1. GaBF4 in I-42m: DFT (r2SCAN) formation energy -2.6 eV/atom
2. Ir3Rb2O8 in C2/m, #12: DFT (r2SCAN) largest atomic moment 0.53 μB, magnetisation 0.00 T
3. Ti2CdN in P63/mmc: DFT (r2SCAN) density 6.47 g/cm³, cohesive energy 4.91 eV/atom, states at Fermi level 0.484 per eV per atom
4. In4SbAs3 in P-43m, #215: DFT-PBEsol formation energy -0.2 eV/atom
5. MoV7Ca12O32 in P1, #1: DFT (r2SCAN) volume 13 Å³/atom
6. Ta7Rh8Sr16AsO48 in I4/m, #87: r2SCANh formation energy -2.7 eV/atom
7. Sr24Sb8B8TeO23 in Amm2, #38: r2SCANh net magnetic moment 0.0 μB/atom
8. ZnCo2Zr2(011) surface in Immm, #71: DFT (r2SCAN) work function 3.6 eV
9. AlCu2Se2S in P-3m1, #164, non-spin-polarized: hybrid DFT (HSE06) density 4.66 g/cm³
10. Pt5MnSi in P4/mmm, #123: DFT (r2SCAN) density 16.48 g/cm³, energy above competing phases 8 meV/atom, cohesive energy 5.81 eV/atom, states at Fermi level 0.55 per eV per atom
11. ZrFeCl6 in P-31c, #163: r2SCAN+rVV10 volume 24 Å³/atom; vs observed: volume 25.20 Å³/atom (diffraction)
12. Ga2Pt4Ca(201) surface in P4_2/mnm, #136: DFT-PBEsol work function 4.4 eV